Relaxed structures from a DFT study of Ce on B's site in BN (F-43m)

They can include metastable forms and reference structures, such as a clean host or a free molecule. Learned potentials proposed many of the starting structures, and made any amorphous part.

A periodic cell (B139CeN140, charge +1), relaxed in r2SCAN:
280
Lattice="0 -10.829 -7.2194 10.829 7.2194 0 7.2194 0 10.829" pbc="T T T"
N 2.773 -8.06 -6.308
N 1.154 -9.675 -6.065
N 9.674 -4.763 -6.067
B 3.643 -9.01 -5.394
B 1.825 -7.186 -5.4
B 5.416 -7.221 -5.409
B 7.188 -5.431 -5.396
B 8.942 -3.651 -5.333
B 10.871 -1.72 -5.333
N 0.911 -8.056 -4.451
N 4.525 -8.117 -4.499
N 2.72 -6.304 -4.508
N 6.308 -6.324 -4.5
N 4.521 -4.51 -4.515
N 6.32 -2.704 -4.515
N 9.932 -2.713 -4.513
N 2.769 -9.918 -4.447
N 8.061 -4.521 -4.45
B 1.819 -9.004 -3.576
B 3.616 -7.213 -3.604
B 7.216 -7.227 -3.598
B 1.81 -5.413 -3.611
B 5.411 -5.414 -3.603
B 9.006 -5.432 -3.574
B 3.621 -3.614 -3.618
B 7.192 -3.608 -3.582
B 10.825 -3.609 -3.598
B 9.018 -1.797 -3.604
B 10.829 0.033 -3.58
N 2.712 -8.109 -2.694
N 6.319 -8.125 -2.699
N 4.514 -6.316 -2.706
N 8.115 -6.326 -2.69
N 2.72 -4.522 -2.715
N 6.306 -4.509 -2.694
N 9.922 -4.515 -2.701
N 4.529 -2.714 -2.717
N 8.119 -2.703 -2.702
N 11.727 -2.702 -2.707
N 6.319 -0.902 -2.71
N 9.922 -0.896 -2.704
N 8.119 0.901 -2.709
N 11.731 0.923 -2.691
B 3.608 -9.019 -1.803
B 5.415 -7.213 -1.809
B 3.616 -5.418 -1.804
B 7.215 -5.409 -1.802
B 10.829 -5.417 -1.8
B 1.823 -3.641 -1.821
B 5.418 -3.614 -1.799
B 9.022 -3.606 -1.8
B 12.626 -3.609 -1.809
B 3.646 -1.823 -1.823
B 7.22 -1.801 -1.801
B 10.823 -1.799 -1.802
B 5.42 -0.001 -1.807
B 9.018 0.002 -1.801
B 12.631 0.012 -1.796
B 7.217 1.801 -1.807
B 10.825 1.811 -1.798
N 1.153 -1.156 -1.154
N 4.505 -8.11 -0.912
N 8.125 -8.125 -0.9
N 2.705 -6.309 -0.9
N 6.32 -6.304 -0.914
N 9.927 -6.319 -0.9
N 4.525 -4.523 -0.9
N 8.122 -4.51 -0.901
N 11.729 -4.512 -0.904
N 2.77 -2.768 -0.911
N 6.318 -2.707 -0.9
N 9.925 -2.704 -0.902
N 13.518 -2.704 -0.92
N 4.518 -0.907 -0.905
N 8.119 -0.901 -0.899
N 11.724 -0.895 -0.905
N 6.316 0.899 -0.902
N 9.921 0.905 -0.901
N 8.116 2.702 -0.903
N 11.732 2.71 -0.9
N 9.932 4.511 -0.894
B 5.398 -9.006 -0.031
B 3.602 -7.208 -0.004
B 7.221 -7.191 -0.027
B 5.42 -5.411 -0.004
B 9.028 -5.41 0
B 12.63 -5.417 -0.002
B 3.638 -3.637 0.001
B 7.222 -3.607 0.002
B 10.828 -3.607 -0.002
B 14.407 -3.608 -0.032
B 1.886 -1.888 -0.042
B 5.42 -1.807 0.003
B 9.023 -1.803 0.002
B 12.621 -1.799 -0.009
Ce 0.001 -0.001 0.001
B 3.622 -0.004 0.001
B 7.218 -0.002 0.003
B 10.822 0.004 0.001
B 5.411 1.796 0
B 9.017 1.8 0.002
B 12.631 1.808 0.004
B 7.188 3.578 0.001
B 10.825 3.6 0.004
B 8.94 5.331 0.043
N 6.308 -8.06 0.842
N 15.277 -2.697 0.838
N 4.503 -6.3 0.896
N 8.126 -6.312 0.899
N 11.73 -6.318 0.899
N 2.704 -4.509 0.906
N 6.319 -4.511 0.903
N 9.929 -4.509 0.9
N 13.531 -4.513 0.897
N 4.517 -2.71 0.906
N 8.123 -2.706 0.903
N 11.729 -2.704 0.898
N 2.706 -0.897 0.896
N 6.317 -0.904 0.906
N 9.925 -0.901 0.903
N 13.518 -0.889 0.891
N 4.512 0.898 0.908
N 8.117 0.9 0.906
N 11.723 0.908 0.902
N 6.3 2.688 0.905
N 9.918 2.703 0.908
N 8.057 4.448 0.913
N 11.72 4.514 0.897
B 7.178 -8.943 1.722
B 16.16 -3.567 1.72
B 5.397 -7.184 1.787
B 9.032 -7.214 1.798
B 7.223 -5.409 1.802
B 10.831 -5.411 1.799
B 5.419 -3.61 1.809
B 9.026 -3.608 1.803
B 12.63 -3.608 1.798
B 3.616 -1.811 1.812
B 7.221 -1.806 1.807
B 10.827 -1.803 1.803
B 14.403 -1.784 1.783
B 5.417 -0.006 1.811
B 9.022 -0.002 1.807
B 12.621 0.01 1.802
B 7.211 1.792 1.81
B 10.824 1.803 1.809
B 14.43 1.814 1.806
B 9.003 3.574 1.826
B 12.633 3.607 1.812
B 1.886 0.042 1.889
B 10.783 5.333 1.889
N 6.066 -9.677 2.455
N 8.116 -8.123 2.713
N 6.315 -6.311 2.702
N 9.933 -6.313 2.702
N 4.51 -4.51 2.707
N 8.125 -4.512 2.705
N 11.735 -4.51 2.702
N 15.341 -4.504 2.713
N 6.32 -2.71 2.709
N 9.929 -2.707 2.705
N 13.533 -2.702 2.699
N 4.516 -0.907 2.714
N 8.123 -0.905 2.709
N 11.73 -0.899 2.704
N 15.279 -0.838 2.694
N 6.315 0.895 2.714
N 9.924 0.9 2.71
N 13.517 0.921 2.706
N 8.111 2.689 2.72
N 11.725 2.709 2.712
N 13.533 4.513 2.708
N 11.721 6.325 2.709
N 9.913 4.45 2.772
B 7.22 -7.208 3.605
B 10.862 -7.189 3.609
B 5.412 -5.409 3.609
B 9.03 -5.412 3.603
B 12.64 -5.408 3.606
B 7.222 -3.612 3.608
B 10.833 -3.609 3.602
B 14.429 -3.606 3.606
B 5.419 -1.811 3.612
B 9.026 -1.807 3.608
B 12.632 -1.801 3.604
B 16.162 -1.721 3.564
B 3.64 -0.001 3.643
B 7.22 -0.007 3.613
B 10.829 0 3.609
B 14.409 0.033 3.604
B 5.423 1.802 3.621
B 9.022 1.792 3.62
B 12.626 1.811 3.61
B 10.824 3.58 3.643
B 14.438 3.608 3.612
B 12.637 5.409 3.617
B 9.109 -8.942 3.652
N 8.127 -6.317 4.508
N 11.752 -6.301 4.511
N 6.317 -4.513 4.509
N 9.934 -4.514 4.505
N 13.539 -4.51 4.512
N 4.511 -2.71 4.511
N 8.125 -2.712 4.51
N 11.737 -2.708 4.504
N 15.343 -2.713 4.501
N 6.319 -0.908 4.515
N 9.93 -0.905 4.51
N 13.538 -0.898 4.505
N 17.154 -0.901 4.502
N 4.528 0.902 4.532
N 8.121 0.894 4.518
N 11.732 0.902 4.512
N 15.338 0.909 4.512
N 9.926 2.688 4.531
N 13.534 2.709 4.513
N 11.731 4.509 4.519
N 13.537 6.314 4.516
B 7.22 -5.419 5.406
B 10.841 -5.406 5.412
B 5.412 -3.612 5.41
B 9.03 -3.619 5.401
B 12.637 -3.606 5.411
B 7.221 -1.812 5.41
B 10.84 -1.808 5.401
B 14.436 -1.798 5.414
B 5.422 -0.004 5.421
B 9.029 -0.006 5.413
B 12.641 0.001 5.406
B 16.238 0.008 5.417
B 7.224 1.801 5.417
B 10.83 1.796 5.421
B 14.438 1.809 5.416
B 9.026 3.601 5.423
B 12.636 3.608 5.418
B 14.438 5.408 5.415
N 8.125 -4.53 6.298
N 6.316 -2.713 6.311
N 9.94 -2.718 6.299
N 8.128 -0.911 6.313
N 11.751 -0.903 6.298
N 15.342 -0.902 6.313
N 6.319 0.903 6.32
N 9.932 0.896 6.318
N 13.538 0.904 6.314
N 17.143 0.907 6.318
N 11.733 2.705 6.319
N 15.34 2.709 6.317
N 13.536 4.511 6.319
N 15.339 6.313 6.314
B 7.221 -3.642 7.187
B 9.045 -1.827 7.184
B 12.643 -1.803 7.21
B 7.223 -0.004 7.209
B 10.863 -0.006 7.19
B 14.437 0.003 7.219
B 9.031 1.804 7.217
B 12.638 1.806 7.218
B 16.237 1.805 7.219
B 10.832 3.609 7.217
B 14.437 3.608 7.218
B 16.239 5.407 7.213
N 8.133 -2.772 8.058
N 6.325 -0.897 8.121
N 9.991 -0.916 8.06
N 8.116 0.89 8.124
N 11.738 0.902 8.119
N 9.927 2.703 8.123
N 13.539 2.707 8.12
N 17.142 2.704 8.119
N 15.342 4.513 8.122
B 7.262 -1.89 8.941
B 9.109 -0.047 8.942
B 10.837 1.808 9.018
B 12.634 3.609 9.017
B 16.236 3.603 9.019
B 14.432 5.41 9.017
N 9.928 0.892 9.935
N 11.736 2.708 9.924
N 13.534 4.509 9.922

A periodic cell (B139CeN140, atomic moments summing to 0.9 μB), relaxed in r2SCAN with forces of up to 0.15 eV/Å left:
280
Lattice="0 -10.829 -7.2194 10.829 7.2194 0 7.2194 0 10.829" pbc="T T T"
N 2.78 -8.055 -6.309
N 1.172 -9.657 -6.047
N 9.657 -4.78 -6.049
B 3.64 -9.01 -5.393
B 1.826 -7.19 -5.4
B 5.417 -7.221 -5.407
B 7.192 -5.432 -5.395
B 8.951 -3.663 -5.337
B 10.883 -1.729 -5.338
N 4.526 -8.117 -4.498
N 2.722 -6.304 -4.508
N 6.308 -6.326 -4.498
N 4.522 -4.51 -4.516
N 6.321 -2.705 -4.516
N 9.931 -2.711 -4.506
N 2.775 -9.919 -4.441
N 0.911 -8.05 -4.444
N 8.055 -4.521 -4.443
B 1.82 -9.004 -3.58
B 3.616 -7.213 -3.604
B 7.216 -7.228 -3.597
B 1.812 -5.413 -3.612
B 5.412 -5.414 -3.604
B 9.006 -5.434 -3.575
B 3.623 -3.614 -3.619
B 7.193 -3.61 -3.581
B 10.825 -3.609 -3.602
B 9.022 -1.802 -3.606
B 10.83 0.034 -3.579
N 2.712 -8.107 -2.695
N 6.319 -8.125 -2.697
N 4.514 -6.315 -2.707
N 8.114 -6.328 -2.688
N 2.721 -4.522 -2.716
N 6.304 -4.51 -2.693
N 9.921 -4.516 -2.699
N 4.531 -2.715 -2.718
N 8.118 -2.704 -2.701
N 11.727 -2.701 -2.706
N 6.321 -0.904 -2.711
N 9.921 -0.894 -2.702
N 8.12 0.9 -2.709
N 11.732 0.925 -2.69
B 3.607 -9.016 -1.805
B 5.414 -7.212 -1.809
B 3.616 -5.417 -1.805
B 7.215 -5.409 -1.803
B 10.827 -5.418 -1.8
B 1.825 -3.638 -1.822
B 5.418 -3.614 -1.8
B 9.022 -3.608 -1.801
B 12.624 -3.608 -1.812
B 3.644 -1.825 -1.824
B 7.22 -1.803 -1.802
B 10.823 -1.799 -1.805
B 5.42 -0.003 -1.808
B 9.019 0.002 -1.801
B 12.632 0.013 -1.798
B 7.219 1.8 -1.806
B 10.827 1.814 -1.798
N 1.17 -1.173 -1.17
N 4.503 -8.107 -0.914
N 8.124 -8.126 -0.899
N 2.704 -6.307 -0.901
N 6.319 -6.302 -0.917
N 9.926 -6.321 -0.898
N 4.527 -4.525 -0.901
N 8.122 -4.51 -0.9
N 11.727 -4.512 -0.904
N 2.775 -2.774 -0.91
N 6.319 -2.708 -0.9
N 9.925 -2.704 -0.902
N 13.514 -2.702 -0.924
N 4.52 -0.909 -0.906
N 8.119 -0.901 -0.899
N 11.723 -0.894 -0.906
N 6.316 0.898 -0.902
N 9.921 0.906 -0.9
N 8.115 2.699 -0.903
N 11.733 2.71 -0.901
N 9.93 4.505 -0.895
B 5.395 -9.003 -0.031
B 3.6 -7.206 -0.006
B 7.219 -7.189 -0.029
B 5.42 -5.411 -0.006
B 9.027 -5.412 0.001
B 12.63 -5.416 -0.001
B 3.638 -3.636 -0.001
B 7.221 -3.608 0.002
B 10.827 -3.608 -0.002
B 14.403 -3.606 -0.035
B 1.878 -1.878 -0.049
B 5.418 -1.808 0.002
B 9.023 -1.804 0.001
B 12.62 -1.797 -0.011
B 3.618 -0.005 0.001
B 7.217 -0.002 0.002
B 10.821 0.005 0
B 5.409 1.795 0.002
B 9.017 1.802 0.003
B 12.629 1.811 0.003
B 7.187 3.576 0.004
B 10.825 3.604 0.004
B 8.949 5.336 0.055
N 6.306 -8.05 0.832
N 15.267 -2.695 0.828
N 4.5 -6.297 0.893
N 8.125 -6.311 0.899
N 11.73 -6.319 0.901
N 2.703 -4.509 0.905
N 6.319 -4.51 0.902
N 9.928 -4.509 0.9
N 13.53 -4.513 0.896
N 4.518 -2.711 0.906
N 8.123 -2.707 0.903
N 11.728 -2.703 0.896
N 2.711 -0.897 0.897
N 6.317 -0.905 0.906
N 9.924 -0.901 0.903
N 13.515 -0.886 0.888
N 4.513 0.898 0.91
N 8.116 0.899 0.907
N 11.721 0.909 0.901
N 6.297 2.685 0.907
N 9.916 2.703 0.909
N 8.052 4.441 0.913
N 11.719 4.511 0.897
B 7.163 -8.944 1.725
B 16.162 -3.552 1.722
B 5.394 -7.182 1.784
B 9.027 -7.219 1.802
B 7.222 -5.411 1.802
B 10.831 -5.412 1.8
B 5.417 -3.609 1.807
B 9.026 -3.609 1.803
B 12.631 -3.607 1.797
B 3.611 -1.807 1.807
B 7.221 -1.806 1.807
B 10.827 -1.803 1.802
B 14.402 -1.781 1.78
B 5.415 -0.006 1.811
B 9.022 -0.002 1.807
B 12.619 0.013 1.8
B 7.21 1.791 1.812
B 10.821 1.805 1.809
B 14.427 1.817 1.804
B 9.002 3.576 1.828
B 12.627 3.612 1.807
B 1.877 0.049 1.88
B 10.776 5.343 1.881
N 6.039 -9.649 2.427
N 8.115 -8.122 2.712
N 6.313 -6.309 2.701
N 9.934 -6.313 2.702
N 4.508 -4.508 2.706
N 8.125 -4.512 2.705
N 11.736 -4.51 2.701
N 15.341 -4.503 2.711
N 6.321 -2.71 2.709
N 9.928 -2.707 2.705
N 13.533 -2.7 2.696
N 4.517 -0.908 2.715
N 8.123 -0.906 2.709
N 11.729 -0.899 2.703
N 15.269 -0.827 2.692
N 6.315 0.894 2.716
N 9.923 0.899 2.712
N 13.512 0.925 2.705
N 8.11 2.686 2.722
N 11.722 2.708 2.713
N 13.531 4.515 2.707
N 11.722 6.325 2.714
N 9.914 4.444 2.778
B 16.163 -1.721 3.548
Ce 7.214 -10.821 3.606
B 7.22 -7.214 3.605
B 10.864 -7.189 3.61
B 5.411 -5.41 3.607
B 9.03 -5.415 3.603
B 12.644 -5.408 3.607
B 7.222 -3.612 3.608
B 10.834 -3.61 3.602
B 14.436 -3.606 3.605
B 5.418 -1.81 3.611
B 9.026 -1.808 3.608
B 12.635 -1.801 3.601
B 3.64 0.001 3.643
B 7.219 -0.008 3.615
B 10.829 -0.001 3.609
B 14.407 0.037 3.601
B 5.423 1.803 3.623
B 9.02 1.791 3.622
B 12.623 1.814 3.61
B 10.821 3.58 3.645
B 14.435 3.611 3.61
B 12.631 5.414 3.615
B 9.105 -8.952 3.664
N 8.129 -6.318 4.507
N 11.755 -6.3 4.512
N 6.317 -4.513 4.508
N 9.935 -4.516 4.504
N 13.541 -4.51 4.512
N 4.51 -2.709 4.51
N 8.126 -2.713 4.51
N 11.738 -2.709 4.502
N 15.344 -2.712 4.498
N 6.32 -0.908 4.516
N 9.93 -0.907 4.51
N 13.538 -0.897 4.502
N 17.153 -0.9 4.501
N 4.53 0.903 4.535
N 8.121 0.892 4.519
N 11.731 0.901 4.512
N 15.337 0.911 4.511
N 9.925 2.684 4.534
N 13.533 2.71 4.514
N 11.731 4.508 4.522
N 13.538 6.314 4.518
B 7.221 -5.422 5.404
B 10.843 -5.407 5.412
B 5.413 -3.611 5.41
B 9.032 -3.62 5.401
B 12.64 -3.607 5.41
B 7.222 -1.812 5.412
B 10.842 -1.81 5.401
B 14.443 -1.802 5.408
B 5.422 -0.003 5.423
B 9.028 -0.008 5.416
B 12.643 0 5.404
B 16.242 0.003 5.412
B 7.223 1.8 5.42
B 10.829 1.794 5.424
B 14.439 1.81 5.415
B 9.025 3.598 5.425
B 12.634 3.61 5.42
B 14.438 5.41 5.415
N 8.126 -4.533 6.295
N 6.317 -2.714 6.311
N 9.941 -2.72 6.296
N 8.128 -0.913 6.314
N 11.753 -0.904 6.294
N 15.344 -0.903 6.312
N 6.318 0.904 6.32
N 9.932 0.893 6.319
N 13.54 0.904 6.313
N 17.143 0.907 6.317
N 11.733 2.703 6.32
N 15.341 2.71 6.317
N 13.537 4.512 6.32
N 15.338 6.314 6.314
B 7.223 -3.644 7.186
B 9.047 -1.829 7.186
B 12.645 -1.805 7.208
B 7.223 -0.004 7.216
B 10.865 -0.009 7.189
B 14.44 0.001 7.216
B 9.027 1.799 7.223
B 12.64 1.805 7.219
B 16.239 1.805 7.218
B 10.83 3.606 7.22
B 14.439 3.61 7.219
B 16.243 5.412 7.218
N 8.132 -2.779 8.052
N 6.325 -0.896 8.121
N 9.998 -0.915 8.053
N 8.115 0.891 8.124
N 11.741 0.901 8.117
N 9.927 2.702 8.124
N 13.54 2.707 8.121
N 17.142 2.703 8.117
N 15.343 4.513 8.123
B 7.274 -1.885 8.95
B 9.105 -0.059 8.952
B 10.836 1.803 9.023
B 12.635 3.609 9.02
B 16.241 3.605 9.023
B 14.437 5.414 9.021
N 9.936 0.894 9.933
N 11.738 2.708 9.924
N 13.534 4.509 9.923

A periodic cell (B139CeN140, charge +2, atomic moments summing to 0.9 μB), relaxed in r2SCAN with forces of up to 0.25 eV/Å left:
280
Lattice="0 -10.829 -7.2194 10.829 7.2194 0 7.2194 0 10.829" pbc="T T T"
Ce 0.114 -10.71 -7.109
N 2.792 -8.039 -6.291
N 9.688 -4.747 -6.145
N 1.231 -9.598 -5.987
B 3.666 -8.997 -5.382
B 1.836 -7.163 -5.387
B 5.426 -7.213 -5.407
B 7.194 -5.43 -5.405
B 8.944 -3.638 -5.358
B 10.867 -1.678 -5.29
N 4.537 -8.108 -4.491
N 2.728 -6.292 -4.497
N 6.316 -6.318 -4.499
N 4.524 -4.503 -4.51
N 8.081 -4.519 -4.468
N 6.322 -2.702 -4.512
N 9.947 -2.707 -4.52
N 2.79 -9.902 -4.426
N 0.927 -8.036 -4.429
B 1.832 -8.993 -3.553
B 3.625 -7.205 -3.594
B 7.222 -7.223 -3.599
B 1.812 -5.404 -3.602
B 5.417 -5.409 -3.601
B 9.013 -5.425 -3.58
B 3.62 -3.608 -3.612
B 7.2 -3.604 -3.585
B 10.832 -3.603 -3.592
B 9.015 -1.79 -3.598
B 10.826 0.047 -3.564
N 2.722 -8.102 -2.682
N 6.326 -8.121 -2.695
N 4.521 -6.309 -2.698
N 8.121 -6.32 -2.693
N 2.72 -4.514 -2.707
N 6.314 -4.508 -2.694
N 9.928 -4.508 -2.706
N 4.525 -2.708 -2.709
N 8.124 -2.701 -2.704
N 11.734 -2.697 -2.703
N 6.319 -0.9 -2.706
N 9.924 -0.894 -2.701
N 8.118 0.901 -2.708
N 11.734 0.927 -2.683
B 3.616 -9.018 -1.793
B 5.421 -7.212 -1.802
B 3.617 -5.413 -1.797
B 7.222 -5.407 -1.798
B 10.83 -5.414 -1.8
B 1.814 -3.636 -1.82
B 5.421 -3.608 -1.797
B 9.025 -3.604 -1.798
B 12.629 -3.609 -1.803
B 3.639 -1.816 -1.815
B 7.22 -1.799 -1.798
B 10.825 -1.796 -1.796
B 5.419 0 -1.804
B 9.017 0.004 -1.797
B 12.636 0.016 -1.786
B 7.214 1.799 -1.807
B 10.822 1.813 -1.795
N 1.074 -1.142 -1.139
N 4.512 -8.11 -0.903
N 8.127 -8.123 -0.897
N 2.709 -6.305 -0.893
N 6.322 -6.305 -0.904
N 9.929 -6.317 -0.9
N 4.524 -4.516 -0.896
N 8.126 -4.507 -0.899
N 11.728 -4.511 -0.906
N 2.751 -2.748 -0.908
N 6.32 -2.703 -0.896
N 9.927 -2.703 -0.901
N 13.521 -2.703 -0.916
N 4.513 -0.902 -0.898
N 8.12 -0.899 -0.898
N 11.727 -0.894 -0.901
N 6.313 0.898 -0.9
N 9.922 0.906 -0.898
N 8.111 2.697 -0.905
N 11.73 2.712 -0.898
N 9.917 4.497 -0.909
B 5.399 -9.016 -0.025
B 3.606 -7.209 0.003
B 7.226 -7.196 -0.018
B 5.422 -5.408 0.003
B 9.031 -5.408 0.001
B 12.628 -5.417 -0.005
B 3.634 -3.629 0.006
B 7.224 -3.605 0.005
B 10.828 -3.606 0
B 14.406 -3.613 -0.031
B 1.861 -1.885 -0.028
B 5.421 -1.804 0.007
B 9.024 -1.802 0.004
B 12.623 -1.799 -0.003
B 3.627 0.003 0.008
B 7.219 -0.001 0.005
B 10.823 0.004 0.005
B 5.416 1.8 0.001
B 9.015 1.799 0.002
B 12.631 1.808 0.008
B 7.188 3.577 -0.002
B 10.817 3.595 -0.003
B 8.936 5.328 0
N 15.283 -2.705 0.844
N 6.311 -8.079 0.863
N 4.509 -6.304 0.903
N 8.128 -6.315 0.905
N 11.73 -6.318 0.899
N 2.706 -4.507 0.908
N 6.322 -4.51 0.907
N 9.93 -4.509 0.901
N 13.526 -4.516 0.892
N 4.514 -2.706 0.909
N 8.124 -2.705 0.905
N 11.729 -2.704 0.899
N 2.699 -0.882 0.903
N 6.317 -0.903 0.908
N 9.925 -0.9 0.904
N 13.524 -0.891 0.896
N 4.516 0.905 0.914
N 8.118 0.899 0.907
N 11.726 0.909 0.905
N 6.303 2.691 0.908
N 9.918 2.705 0.906
N 8.064 4.454 0.905
N 11.719 4.514 0.896
B 7.192 -8.969 1.726
B 16.156 -3.61 1.716
B 5.404 -7.19 1.795
B 9.04 -7.208 1.796
B 7.226 -5.408 1.806
B 10.834 -5.408 1.798
B 5.421 -3.61 1.812
B 9.028 -3.606 1.805
B 12.628 -3.608 1.797
B 3.621 -1.814 1.82
B 7.223 -1.806 1.809
B 10.828 -1.802 1.805
B 14.406 -1.794 1.783
B 5.423 -0.005 1.814
B 9.024 -0.002 1.809
B 12.624 0.008 1.805
B 7.216 1.794 1.811
B 10.823 1.802 1.81
B 14.435 1.812 1.81
B 9.002 3.577 1.816
B 12.637 3.602 1.815
B 1.929 0.038 1.932
B 10.795 5.335 1.863
N 6.079 -9.755 2.468
N 8.122 -8.129 2.728
N 6.321 -6.316 2.709
N 9.936 -6.311 2.706
N 4.512 -4.51 2.71
N 8.127 -4.512 2.708
N 11.735 -4.509 2.703
N 15.325 -4.519 2.698
N 6.321 -2.71 2.711
N 9.929 -2.706 2.707
N 13.534 -2.704 2.7
N 4.518 -0.905 2.717
N 8.123 -0.904 2.71
N 11.731 -0.899 2.707
N 15.298 -0.857 2.696
N 6.318 0.898 2.716
N 9.925 0.901 2.711
N 13.525 0.916 2.708
N 8.115 2.694 2.719
N 11.727 2.71 2.711
N 13.533 4.516 2.708
N 11.728 6.339 2.699
N 9.915 4.47 2.752
B 9.151 -8.9 3.648
B 7.226 -7.202 3.613
B 10.876 -7.175 3.608
B 5.415 -5.411 3.611
B 9.033 -5.406 3.606
B 12.642 -5.406 3.604
B 7.223 -3.611 3.609
B 10.833 -3.606 3.605
B 14.424 -3.614 3.599
B 5.422 -1.813 3.615
B 9.027 -1.806 3.609
B 12.632 -1.801 3.605
B 16.163 -1.747 3.576
B 7.223 -0.006 3.615
B 10.83 0 3.611
B 14.415 0.025 3.609
B 5.433 1.806 3.627
B 9.024 1.794 3.618
B 12.629 1.809 3.613
B 10.828 3.586 3.636
B 14.441 3.606 3.615
B 12.642 5.406 3.621
B 3.655 -0.003 3.657
N 8.132 -6.313 4.515
N 11.757 -6.294 4.516
N 6.318 -4.516 4.509
N 9.935 -4.511 4.509
N 13.541 -4.509 4.512
N 4.51 -2.712 4.511
N 8.125 -2.712 4.51
N 11.738 -2.706 4.507
N 15.342 -2.714 4.501
N 6.321 -0.908 4.516
N 9.93 -0.904 4.512
N 13.538 -0.899 4.509
N 17.167 -0.91 4.509
N 4.536 0.905 4.538
N 8.124 0.896 4.519
N 11.732 0.903 4.514
N 15.341 0.904 4.513
N 9.927 2.696 4.526
N 13.535 2.709 4.513
N 11.732 4.513 4.514
N 13.538 6.315 4.516
B 7.22 -5.414 5.41
B 10.846 -5.396 5.417
B 5.412 -3.616 5.409
B 9.03 -3.614 5.404
B 12.638 -3.603 5.413
B 7.221 -1.814 5.409
B 10.837 -1.805 5.405
B 14.431 -1.795 5.418
B 5.424 -0.007 5.423
B 9.028 -0.006 5.413
B 12.638 0.003 5.411
B 16.235 0.012 5.424
B 7.227 1.802 5.419
B 10.832 1.8 5.419
B 14.437 1.808 5.416
B 9.029 3.606 5.422
B 12.635 3.608 5.418
B 14.437 5.405 5.415
N 8.126 -4.527 6.302
N 6.313 -2.718 6.307
N 9.938 -2.714 6.305
N 8.125 -0.911 6.315
N 11.745 -0.902 6.307
N 15.344 -0.902 6.315
N 6.32 0.901 6.322
N 9.93 0.898 6.32
N 13.538 0.903 6.316
N 17.144 0.906 6.32
N 11.732 2.706 6.319
N 15.338 2.706 6.315
N 13.534 4.509 6.316
N 15.335 6.31 6.311
B 7.216 -3.642 7.187
B 9.035 -1.827 7.187
B 12.641 -1.8 7.217
B 7.215 -0.012 7.205
B 10.855 -0.001 7.197
B 14.435 0.004 7.223
B 9.035 1.808 7.212
B 12.637 1.806 7.218
B 16.234 1.805 7.219
B 10.834 3.612 7.216
B 14.433 3.604 7.214
B 16.231 5.398 7.202
N 8.125 -2.766 8.064
N 6.31 -0.913 8.107
N 9.971 -0.914 8.08
N 8.115 0.89 8.123
N 11.733 0.903 8.123
N 9.928 2.705 8.126
N 13.535 2.705 8.119
N 17.139 2.7 8.116
N 15.334 4.505 8.116
B 7.219 -1.894 8.937
B 9.082 -0.033 8.944
B 10.841 1.814 9.016
B 12.634 3.608 9.016
B 16.227 3.592 9.013
B 14.421 5.402 9.008
N 9.919 0.899 9.949
N 11.735 2.709 9.926
N 13.53 4.506 9.92

A periodic cell (B63CeN64, charge +2, net moment 1 μB), relaxed in HSE06 with forces of up to 0.19 eV/Å left:
128
Lattice="-7.2194 0 7.2194 0 7.2194 7.2194 -7.2194 7.2194 0" pbc="T T T"
B -3.613 3.607 0.004
B -1.816 3.612 1.811
B -3.607 5.403 1.811
N -2.711 2.7 2.699
N -4.519 4.507 2.7
N -6.324 6.334 2.691
N -8.104 8.114 2.691
B -1.816 1.809 3.612
B -3.615 3.603 3.605
B -0.008 3.62 3.621
B -9.028 5.411 3.626
B -5.41 5.402 3.612
B -1.818 5.4 3.595
B -7.217 7.22 3.622
B -3.599 7.21 3.62
B -5.399 9.039 3.649
N -4.519 2.7 4.507
N -6.318 4.509 4.508
N -2.717 4.502 4.501
N -8.121 6.317 4.509
N -4.519 6.309 4.505
N -9.929 8.12 4.508
N -6.316 8.123 4.511
N -8.128 9.919 4.505
B -0.007 5.339 5.34
B -1.882 7.21 5.338
B -3.608 1.808 5.404
B -9.027 3.626 5.411
B -5.41 3.611 5.404
B -1.818 3.593 5.401
B -10.813 5.412 5.411
B -7.218 5.416 5.416
B -3.626 5.4 5.401
B -9.023 7.221 5.416
B -5.419 7.213 5.415
B -7.225 9.019 5.415
B -3.627 9.023 5.409
B -5.416 10.813 5.41
N -6.324 2.694 6.332
N -8.121 4.511 6.316
N -4.52 4.506 6.308
N -9.927 6.317 6.316
N -6.319 6.314 6.313
N -2.725 6.305 6.304
N -11.743 8.115 6.331
N -8.124 8.119 6.313
N -4.517 8.118 6.311
N -9.932 9.919 6.308
N -6.32 9.921 6.311
N -8.133 11.713 6.305
B -7.217 3.622 7.221
B -3.6 3.619 7.209
B -1.884 5.335 7.209
B -9.022 5.416 7.221
B -5.419 5.414 7.214
B -10.816 7.221 7.221
B -7.222 7.216 7.217
B -3.628 7.208 7.209
B -9.024 9.019 7.214
B -5.421 9.017 7.218
B -12.519 9.137 7.247
B -1.879 9.069 7.193
B -7.23 10.81 7.209
B -5.37 12.561 7.193
Ce -14.321 7.344 7.357
N -8.105 2.694 8.113
N -9.929 4.509 8.119
N -6.316 4.513 8.122
N -11.743 6.332 8.114
N -8.124 6.314 8.118
N -4.517 6.312 8.117
N -9.925 8.123 8.122
N -6.32 8.118 8.117
N -2.712 8.109 8.108
N -8.126 9.921 8.117
N -4.516 9.922 8.118
N -11.669 9.989 8.137
N -9.963 11.695 8.12
N -6.329 11.726 8.108
N -8.353 13.306 8.271
N -13.214 8.44 8.435
B -5.399 3.648 9.041
B -7.225 5.415 9.021
B -3.627 5.409 9.025
B -9.024 7.213 9.021
B -5.421 7.217 9.018
B -10.79 9.039 9.04
B -7.221 9.017 9.018
B -3.622 9.024 9.026
B -9.03 10.812 9.024
B -5.414 10.816 9.026
B -12.518 7.248 9.138
B -1.882 7.191 9.07
B -14.408 9.139 9.138
B -7.246 12.557 9.069
N -8.129 4.506 9.919
N -9.932 6.309 9.919
N -6.32 6.313 9.921
N -8.126 8.118 9.921
N -4.516 8.119 9.921
N -9.917 9.931 9.931
N -6.319 9.922 9.921
N -11.726 11.74 9.931
N -11.668 8.136 9.988
N -13.521 9.989 9.987
N -8.126 11.702 9.953
N -9.957 13.532 9.953
B -5.415 5.409 10.814
B -7.23 7.208 10.812
B -3.613 7.221 10.827
B -9.03 9.023 10.813
B -5.414 9.024 10.818
B -10.824 10.834 10.834
B -7.216 10.826 10.827
N -8.132 6.306 11.713
N -9.961 8.119 11.696
N -6.329 8.109 11.726
N -11.726 9.932 11.739
N -8.127 9.954 11.701
N -13.54 11.698 11.697
N -9.924 11.734 11.733
N -11.704 13.532 11.701
B -5.37 7.19 12.561
B -7.247 9.068 12.56
N -8.346 8.273 13.311
N -13.386 13.318 13.316
N -9.956 9.954 13.529
N -11.704 11.703 13.53
